Calculated properties

PET-MAD, Reuss's bound at 300 K, on a structure that the potential relaxed and DFT didn't run on otavite (CdCO₃) finished: K0 = 93 GPa [observed: bulk modulus 98 GPa (powder, 295 K, X-ray P-V data to 7.3 GPa)]
BEEF-vdW run on Heusler Ni2MnSn (Fm-3m) finished: E_f = -0.20 eV atom⁻¹ [observed: formation enthalpy -118.8 kJ/mol (298 K, direct reaction calorimetry)]
PBE+U run on jacobsite (Fe₂MnO₄) finished: theoretical band gap Eg = 1.04 eV [observed: Fe2MnO4 (Fd-3m): band gap 1.5 eV (nanostructure, 6 nm, diffuse reflectance)]
G0W0@PBE run on double perovskite Ba2MgWO6 (Fm-3m), on the r2SCAN structure finished: theoretical direct band gap = 4.67 eV
r²SCAN, corrected for spin-orbit coupling run on orthorhombic ZrGeTe₄ (Cmc2₁) finished: theoretical band gap Eg = 0.49 eV [observed: optical gap 0.5 eV (roughly, an indirect gap, at room temperature, from a Tauc plot, on bulk flakes)]
SCAN run on orthorhombic PbVO₅SeF (Pbca) finished: E_f = -1.86 eV atom⁻¹
AM05 run on orthorhombic Cs₄GeP₄Se₁₂ (Pca2₁) (remark: it relaxed far from the starting structure) finished: E_f = -0.58 eV atom⁻¹
r²SCAN run on InBr (Cmcm) finished: cohesive energy = 2.63 eV atom⁻¹
vdW-DF-cx run on orthorhombic HgBaSe₂ (Pmc2₁) finished: theoretical band gap Eg = 0.83 eV [observed: band gap 1.56 eV (optical diffuse reflectance spectroscopy)]
revPBE run on alpha-SnS finished: a = 11.787 Å, b lattice parameter = 4.028 Å, cell parameter along the c axis = 4.626 Å [observed: a = 11.19, b = 3.98, c = 4.33 Å (295 K, synchrotron powder XRD, on the paper's own axes)]
B3LYP run on ilmenite NaBiO3 (R-3), on the r2SCAN structure finished: theoretical direct band gap = 2.99 eV
HSE run on h-MnHoO₃ finished: K0 = 174 GPa
r²SCAN+D4 run on B2 TlBr finished: E_f = -0.98 eV atom⁻¹ [observed: formation enthalpy -41.4 kcal/mol (single crystal, 298 K)]
r²SCAN+rVV10 run on orthorhombic NiLuSi₃ (Cmmm) finished: cohesive energy = 5.48 eV atom⁻¹
revTPSS run on Cd2SiO4 (Fddd) finished: K0 = 121 GPa [observed: bulk modulus 119.5 GPa (by diffraction, on a single crystal)]
MS2 run on tetragonal La₅Si₃ (I4/mcm) finished: La spin moment = 0.00 μB
r²SCAN0 run on 2H-SnS2 (P-3m1), on the r2SCAN+rVV10 structure finished: theoretical band gap Eg = 3.21 eV [observed: band gap 2.25 eV (2H polytype, hexagonal layered, single crystal, 300 K, FTIR optical absorption)]
r²SCAN+D4 run on C1b SnPtMn finished: volume per atom = 19.7 A^3/atom [observed: volume 20.48 Å³/atom (diffraction)]
r²SCAN+D4 run on DyVO4 (I41/amd) finished: K0 = 148 GPa [observed: bulk modulus 140 GPa (from the elastic constants)]
BLYP run on CeAl2 (Fd-3m) finished: Ce spin moment = 0.84 μB [observed: ordered moment 0.89 μB (for Ce, maximum value in modulated-moment structure)]
PBE0 run on 2H-MoSe2 (P63/mmc) finished: isotropic modulus of rigidity = 19.2 GPa, orientation-averaged Young's modulus = 46.2 GPa, Poisson's ratio (polycrystalline average) = 0.204, elastic stiffness coefficient c11 = 175 GPa, elastic stiffness coefficient c12 = 40.7 GPa, elastic stiffness coefficient c13 = 1.2 GPa [observed: C11 191 GPa (single crystal, micro-Brillouin light scattering), C12 49 GPa (single crystal, micro-Brillouin light scattering)]
GGA-PBEsol run on tetragonal Fe₂As (P4/nmm) finished: elastic stiffness coefficient c33 = 346 GPa, elastic stiffness coefficient c44 = 25.3 GPa, elastic stiffness coefficient c66 = 71.2 GPa
BLYP run on orthorhombic SiP (Cmc21) (remark: it relaxed far from the starting structure) finished: theoretical direct band gap = 1.96 eV [observed: band gap 1.71 eV]
vdW-DF3-opt2 run on cubic GaMnFe₂ (Fm3̄m) finished: a = 5.643 Å
PBE0 run on rock-salt NaCl (Fm3̄m) finished: elastic stiffness coefficient c33 = 51.2 GPa, elastic stiffness coefficient c44 = 13.1 GPa, elastic stiffness coefficient c66 = 13.1 GPa [observed: C44 12.78 GPa (NaCl type, single crystal, 300 K), C66 12.8 GPa (single crystal)]
RPBE run on h-MnLuO₃ (P6₃cm) finished: magnetic moment = 0.27 Bohr magnetons per atom
diffusion Monte Carlo run on tetragonal Li₂B₄O₇ (I4₁cd), based on the r2SCAN crystal structure finished: cohesive energy = 6.23 eV atom⁻¹
G0W0@r²SCAN run on pyrite-type NiS₂ (Pa3̄), based on the r2SCAN crystal structure finished: theoretical direct band gap = 1.16 eV
vdW-DF-cx run on cubic Laves phase Al₂Y finished: K0 = 84 GPa [observed: bulk modulus 80 GPa]
G0W0@r²SCAN, plus r²SCAN's shift by spin-orbit coupling run on monoclinic InKS₂ (C2/c), structure relaxed with r2SCAN+rVV10 finished: theoretical direct band gap = 3.90 eV
rev-vdW-DF2 run on hexagonal Mn₂Ta (P6₃/mmc) finished: Ta spin moment = 0.01 μB, Mn spin moment = 0.80 μB
revPBE run on δ-TiN finished: TO phonon wavenumber at the Brillouin zone centre = 493 1/cm